α-MoB2 (space group P6/mmm) (+3% biaxial strain in the (11-20) plane) was studied in GGA-PBEsol, where its volume equals 9.0 Å³/atom. In the lab, unstrained MoB2 (P6/mmm) shows a volume of 8.14 Å³/atom (diffraction). ZrTa2SnSe8 (space group P2/m) was studied in SCAN+rVV10, where its volume equals 24.7 Å³/atom. orthorhombic Fe₅In (space group Cmmm, no. 65) was studied in PBEsol+DMFT, where its largest lasting moment of a d shell in the paramagnet equals 2.224 μB and its largest instantaneous moment of a d shell equals 2.558 μB. Within r2SCAN+rVV10, monoclinic HfZrPtS₆ (space group Cm, no. 8) (constrained to the HfZrPtSe₆ lattice) is found to have a mean distance to the nearest neighbour of 2.490 Å and a mean distance from the S site to its 3 nearest neighbours of 2.533 Å. Within GGA-PBEsol, tetragonal Sr₂Mo₂NO₅ (space group P4/mmm, no. 123) is found to have a density of states within about 0.2 eV of the Fermi level of 0.235 states/eV per atom, a shear modulus (Hill average) of 104.3 GPa, a Young's modulus (Hill average) of 267.3 GPa, an elastic constant C11 of 398.6 GPa, an elastic constant C12 of 117.8 GPa and an elastic constant C13 of 101.5 GPa. triclinic CH₂N₄ (space group P1, no. 1) was studied in r2SCAN+D3(BJ), where its volume equals 10.0 Å³/atom. monoclinic BaCF (space group C2/m, no. 12) (shear strain of +1.5% between the [100] and [010] directions) was studied in r²SCAN (remark: doubtful), where its mean electron effective mass equals 0.89 m_e. orthorhombic ScMn₂B₆ (space group Immm, no. 71) was studied in SevenNet-l3i5 (machine-learned potential), where its bulk modulus equals 171 GPa.